{"compound": "Hf2S3O", "space_group": "P21, No. 4", "system": "-2.4% biaxial strain parallel to (100), zero out-of-plane strain", "method": "HSE06@PBE", "calculated VBM–CBM gap [eV]": 2.14}
{"compound": "rock-salt BaS", "space_group": "Fm-3m", "method": "PW91", "calculated VBM–CBM gap [eV]": 2.17, "measured": "band gap = 3.81 eV (NaCl type, single crystal, 2 K, indirect, X conduction band to Gamma valence band)"}
{"compound": "titanium molybdenum telluride (TiMoTe4)", "space_group": "P-6m2, No. 187", "system": "+2% strain along the [1-100] axis, no transverse cell relaxation", "method": "rev-vdW-DF2", "calculated VBM–CBM gap [eV]": 0.00}
{"compound": "ordered Al0.25In0.75P", "space_group": "P-43m, No. 215", "system": "+2% uniaxial deformation along [110]", "method": "HSE06@PBE", "calculated VBM–CBM gap [eV]": 1.86, "measured": "Al0.25In0.75P (alloy, P63mc): band gap = 2.05 eV (nanostructure, 300 K, cathodoluminescence)"}